DFT results

GFN1-xTB (tight binding) predicts that diamond cubic Sn (remark: without LO-TO splitting) has a highest zone-center phonon frequency of 214 cm⁻¹. Experimentally, Sn (diamond cubic (alpha-Sn), Fd-3m) has a highest zone-centre phonon of 198 cm⁻¹ (film, 300 K, Raman spectroscopy).

PET-OMAD-S (machine-learned potential) gives PbMgC2N4 [C2/m] (remark: without LO-TO splitting) a highest zone-center phonon frequency of 2009 cm⁻¹.

PBEsol gives Ti2Y2O5S2 [I4/mmm] (at 12 GPa) (remark: without LO-TO splitting) a highest zone-center phonon frequency of 958 cm⁻¹.

SevenNet-0+D3(BJ) (machine-learned potential) predicts that Bi3SbSe6 [R3m] (remark: without LO-TO splitting) has a highest zone-center phonon frequency of 176 cm⁻¹.

RPBE predicts that intermetallic TiLi2Al [Fm-3m] (remark: without LO-TO splitting) has a highest zone-center phonon frequency of 466 cm⁻¹.

MACE-MPA-0 (machine-learned potential) predicts that tiemannite (HgSe) ((111) in-plane biaxial strain of +2.4%) (remark: without LO-TO splitting) has a highest zone-center phonon frequency of 104 cm⁻¹. In the lab, unstrained HgSe (F-43m) shows a highest zone-centre phonon of 133 cm⁻¹ (90 K, Raman scattering).

PBE+D3(BJ) predicts that the zirconium platinum sulfide ZrPtS4 [P2/m] ((100) in-plane biaxial strain of -1.6%) (remark: without LO-TO splitting) has a highest zone-center phonon frequency of 348 cm⁻¹.

MACE-MPA-0 (machine-learned potential) predicts that the tantalum tungsten nitride Ta3W2N5 [Amm2] (remark: without LO-TO splitting) has a highest zone-center phonon frequency of 492 cm⁻¹.

MACE-MPA-0 (machine-learned potential) gives FePI [Pmn21] (remark: doubtful: it relaxed to a cell whose proportions differ from the given one's by over 8%; without LO-TO splitting) a highest zone-center phonon frequency of 252 cm⁻¹.

MACE-MPA-0 (machine-learned potential) predicts that the indium aluminum oxide InAl3O6 [R3] (remark: without LO-TO splitting) has a highest zone-center phonon frequency of 692 cm⁻¹.

PBE gives Ge5SnN8 [Pm] (remark: without LO-TO splitting) a highest zone-center phonon frequency of 894 cm⁻¹.

MACE-MPA-0 (machine-learned potential) gives intermetallic CeRhAg2In3 [P-4m2] (remark: without LO-TO splitting) a highest zone-center phonon frequency of 187 cm⁻¹.